DFT results

Q: What does rVV10 give for Ag substituting for Bi in skippenite (Bi2Se2Te) (R-3m) (1 in 14)?
A: The computed maximum gap around the Fermi energy is 0.610 eV and the computed HOMO-LUMO gap is 0.000 eV.
As measured, undoped Bi2Se2Te (alloy, R-3m) has a band gap of 0.25 eV (ARPES at 10-80 K).

Task: estimate the N12 result for a Co substitutional on Ni (Co_Ni) (site 1 of 2) in RhNi3Al4 (P4/mmm) (1-in-12 replacement).
Answer: substitution energy 0.08 eV

Task: estimate the optB88-vdW result for a (10-11)-oriented Ta10Ge7 surface (P-31m) (t_film = 8.4 Å).
Answer: workfunction 4.20 eV

Q: What does HSE06 give for a (110)-oriented MgTaIrZn surface (F-43m) (t_film = 17.7 Å)?
A: The computed energy band gap is 0.00 eV.

Task: estimate the r²SCAN+SOC result for N substituting for C in Ti4AuZnC2 (P-6m2) (1 in 8).
Answer: mean density of states in a window of roughly ±0.4 eV centred on E_F 0.608 states/eV per atom

Task: estimate the SevenNet-l3i5 (machine-learned potential) result for TaIrCu3Ni (R3m).
Answer: transverse acoustic velocity v_T in polycrystalline form 2.025 km s⁻¹ and Debye temperature Θ_D from the average sound velocity 291.1 K

Task: estimate the LDA result for CaYS2 (P4/mmm) (remark: doubtful: it includes the strain energy of another functional's geometry).
Answer: formation enthalpy -2.30 eV atom⁻¹

Q: What does HSE06 give for a (11-20)-oriented Ge3Si6C surface (R3m) (t_film = 7.5 Å)?
A: The ionisation energy is 5.19 eV.